Computed values

| formula | symmetry | case | theory | remark | result | lab value |
|---|---|---|---|---|---|---|
| MoTaS<sub>4</sub> | Pmma | sheet, 2-layer stack | r2SCAN+D3(BJ) | - | cleaving energy 0.49 J/m² | - |
| Ag<sub>3</sub>SbSe<sub>3</sub> | R-3 | - | r2SCAN0 | - | theoretical largest energy gap near the Fermi level 1.718 eV; theoretical electronic gap between occupied and empty levels 1.718 eV | - |
| AlGaCa<sub>2</sub> | Cmcm | indium at the aluminum position (InAl), on 1 of 8 sublattice sites | r2SCAN+SOC | - | DOS within ~0.4 eV of E<sub>F</sub> 0.561 states/eV per atom | - |
| Ag2Cu | C2/m | In substituting for Ag (site 3 of 3), 1 in 24 | HSE06 | - | energy of substitution -0.39 eV | - |
| Pt2Si3 | P63/mmc | Au substituting for Pt, 1 in 16 | PBEsol | - | energy of substitution 1.71 eV | - |
| ZrNbW4 | F-43m | Sc substituting for Zr, 1 in 4 | rev-vdW-DF2 | doubtful: it includes the strain energy of another functional's geometry | energy of substitution 0.14 eV | - |
| CuYSrSe<sub>3</sub> | P2<sub>1</sub>/m | phosphorus at the selenium position (PSe) (next to 1 Cu), on 1 of 12 sublattice sites | HSE06 | - | theoretical largest energy gap near the Fermi level 1.373 eV; theoretical electronic gap between occupied and empty levels 0.000 eV | - |
| BaNiO2 | P3121 | - | PET-OMat-S+D3(BJ) (machine-learned potential) | - | atomic volume 16.9 Å³ per atom | BaNiO2 (Cmcm): volume 15.58 Å³/atom (diffraction) |
| Ga<sub>5</sub>InSrBa<sub>4</sub> | P-6m2 | aluminum at the gallium position (AlGa) (3-fold site), on 1 of 20 sublattice sites | SG4 | doubtful: it includes the strain energy of another functional's geometry | energy of substitution 0.46 eV | - |
| CrLaS<sub>3</sub>(010) slab | Pnma | 7.5 Å thin film | HSE06 | - | net spin moment 0.60 μ_B/atom | - |
| V<sub>3</sub>Ti(100) slab | P4/nmm | 8.9 Å thin film | MS-B86bl | - | theoretical bandgap energy 0.00 eV | - |
| CuIrBa(100) slab | C2/m | 21.2 Å thin film | HSE06 | - | vacuum work function 2.33 eV | - |
| Mg<sub>2</sub>SiO<sub>4</sub> | Cmc2<sub>1</sub> | ruthenium at the silicon position (RuSi), on 1 of 6 sublattice sites | HSE06 | doubtful: two programs disagree under PBEsol | maximum site-projected spin moment 1.258 μB | - |
| Zn<sub>6</sub>Ti<sub>2</sub>Sc(10-10) slab | P6/mmm | 6.4 Å thin film | r2SCAN+rVV10 | - | vacuum work function 4.70 eV | - |
| IrSr<sub>4</sub>O<sub>6</sub> | R-3c | - | r2SCAN+rVV10 | - | maximum site-projected spin moment 0.513 μB | - |
| InGaSb2 | I-42d | (110) surface, 8.9 Å film | MS-PBEl | - | theoretical bandgap energy 0.70 eV | bulk Ga0.5In0.5Sb (alloy, F-43m): band gap 0.43 eV |
| Ga<sub>3</sub>RhCa | I4mm | neutral antisite gallium on the rhodium sublattice (GaRh), supercell of 25 atoms | r²SCAN | - | DOS within ~0.4 eV of E<sub>F</sub> 0.412 states/eV per atom | - |
| CrSb3S8 | R-3m | - | HSE06 | - | net spin moment 0.22 μ_B/atom | - |
| GeO | Pca2<sub>1</sub> | sheet, 1 monolayer | HSE06 | - | conduction band minimum below the vacuum level 2.19 eV | - |
| Al<sub>4</sub>YMg | - | (100) film, thickness ≈ 9 Å, indexed as {11-20} in the underlying hexagonal cell | HSE06 | - | DOS within ~0.2 eV of E<sub>F</sub> 0.384 states/eV per atom | - |
| Co<sub>2</sub>Si | Pnma | iron at the silicon position (FeSi), Fe doping level: 25% | PBEsol | - | DOS within ~0.4 eV of E<sub>F</sub> 0.973 states/eV per atom; spin polarization ratio near the Fermi energy -9.16 %; net spin magnetization integrated over the cell 7.34 μB; maximum site-projected spin moment 2.406 μB | - |
| MoNbAs<sub>3</sub> | Cm | - | PBEsol | - | atomic volume 17.6 Å³ per atom | - |
| Ca3VN3 | Cmcm | (001) surface, 12.5 Å film | PBEsol | - | conduction band minimum below the vacuum level 2.70 eV | - |
| Al<sub>3</sub>Cu<sub>2</sub>Ta<sub>3</sub>(11-20) slab | P3m1 | 10.9 Å thin film | HISS | doubtful: it includes the strain energy of another functional's geometry | E<sub>surf</sub> 1.89 J/m² | - |